Calculations on orthorhombic Cd2ZnTe2Se (space group Cmc2_1) with r²SCAN+rVV10 yield a modulus of rigidity of 17 GPa and an E-modulus of 45 GPa. With r2SCAN meta-GGA, we obtain for OsZn15Sn16As24N8 (space group P1) a modulus of rigidity of 38 GPa and an E-modulus of 97 GPa. Calculations on orthorhombic GdCo2Ni2B (space group Cmmm) with r2SCAN meta-GGA yield a modulus of rigidity of 70 GPa and an E-modulus of 182 GPa. Calculations on orthorhombic ScPt (space group Pnma) with r2SCAN meta-GGA yield a modulus of rigidity of 39 GPa and an E-modulus of 107 GPa. Calculations on orthorhombic Mn3Co2RhAs3 (space group Amm2) with r2SCAN meta-GGA yield a modulus of rigidity of 64 GPa and an E-modulus of 162 GPa. With r2SCAN meta-GGA, we obtain for trigonal Sc2NH (space group P3m1) a modulus of rigidity of 84 GPa and an E-modulus of 206 GPa. Calculations on tetragonal RhPt3 (space group I4/mmm) with r2SCAN meta-GGA yield a modulus of rigidity of 90 GPa and an E-modulus of 242 GPa. Measurements on RhPt3 (alloy, Fm-3m) find a Young's modulus of 201.3 GPa (compiled from Darling). With r2SCAN meta-GGA, we obtain for rhombohedral Ca4N2HBr (space group R-3m) a modulus of rigidity of 40 GPa and an E-modulus of 98 GPa. Calculations on HfTi6Sn4 (space group P63/mmc) with r2SCAN meta-GGA yield a modulus of rigidity of 67 GPa and an E-modulus of 167 GPa. With r²SCAN+D4, we obtain for Ga2ZrI6 (space group R-3) a modulus of rigidity of 7 GPa and an E-modulus of 18 GPa. With r2SCAN meta-GGA, we obtain for tetragonal Nb5GaSb2 (space group I4/mcm) a modulus of rigidity of 94 GPa and an E-modulus of 239 GPa. Calculations on monoclinic MgScAlO4 (space group P2_1/m) with r²SCAN+rVV10 yield a modulus of rigidity of 80 GPa and an E-modulus of 208 GPa. Calculations on Gd2Si2O7 (space group P-1) with r2SCAN meta-GGA yield a modulus of rigidity of 52 GPa and an E-modulus of 137 GPa. Calculations on orthorhombic Mg7Hf2Ni2 (space group Cmmm) with r2SCAN meta-GGA yield a modulus of rigidity of 30 GPa and an E-modulus of 77 GPa. Calculations on monoclinic Zn3In2Te6 (space group C2) with r²SCAN+rVV10 yield a modulus of rigidity of 20 GPa and an E-modulus of 50 GPa. Calculations on ErAsSe (space group Pnma) with r²SCAN+rVV10 yield a modulus of rigidity of 59 GPa and an E-modulus of 143 GPa. Calculations on Sr7CuRu8F48 (space group P1) with r2SCAN meta-GGA yield a modulus of rigidity of 18 GPa and an E-modulus of 47 GPa. With r²SCAN+rVV10, we obtain for low cristobalite (SiO2) a modulus of rigidity of 42 GPa and an E-modulus of 71 GPa. When it is measured, the shear modulus is 39.1 GPa (Hill average of Brillouin-scattering elastic constants) and the Young's modulus is 65.17 GPa (α-cristobalite, 298 K, isotropic aggregate average from single-crystal elastic constants). With r2SCAN meta-GGA, we obtain for orthorhombic Ca2ZnAs2 (space group Cmc2_1) a modulus of rigidity of 33 GPa and an E-modulus of 82 GPa. Calculations on Rb2Se5 (space group P212121) with r²SCAN+rVV10 yield a modulus of rigidity of 8 GPa and an E-modulus of 22 GPa. Calculations on monoclinic MgHg2Cd2Te5 (space group Cm) with r²SCAN+rVV10 yield a modulus of rigidity of 13 GPa and an E-modulus of 36 GPa. With r2SCAN meta-GGA, we obtain for cubic La5Ru3Ga2 (space group I2_13) a modulus of rigidity of 24 GPa and an E-modulus of 65 GPa. With r2SCAN meta-GGA, we obtain for orthorhombic Cu6SnGe (space group Pmm2) a modulus of rigidity of 47 GPa and an E-modulus of 125 GPa. Calculations on La2InTe (space group R-3m) with r²SCAN+rVV10 yield a modulus of rigidity of 22 GPa and an E-modulus of 59 GPa. Calculations on orthorhombic SrCaMgP2 (space group Cmc2_1) with r²SCAN+rVV10 yield a modulus of rigidity of 34 GPa and an E-modulus of 84 GPa. Calculations on orthorhombic TbRhSb (space group Pnma) with r²SCAN+rVV10 yield a modulus of rigidity of 47 GPa and an E-modulus of 126 GPa. Calculations on Zr3GeSi (space group Cmmm) with r2SCAN meta-GGA yield a modulus of rigidity of 90 GPa and an E-modulus of 220 GPa. With r2SCAN meta-GGA, we obtain for orthorhombic Y3GaO (space group Cmcm) a modulus of rigidity of 57 GPa and an E-modulus of 140 GPa. With r²SCAN+rVV10, we obtain for monoclinic Ag2HgSiTe2Se2 (space group C2) a modulus of rigidity of 12 GPa and an E-modulus of 32 GPa. With r2SCAN meta-GGA, we obtain for orthorhombic Tc6Co5Ga (space group Pmma) a modulus of rigidity of 102 GPa and an E-modulus of 267 GPa. With r²SCAN+rVV10, we obtain for La5RhSb2 (space group Pnma) a modulus of rigidity of 24 GPa and an E-modulus of 64 GPa. With r2SCAN meta-GGA, we obtain for trigonal YZr2N3 (space group P-3m1) a modulus of rigidity of 157 GPa and an E-modulus of 385 GPa.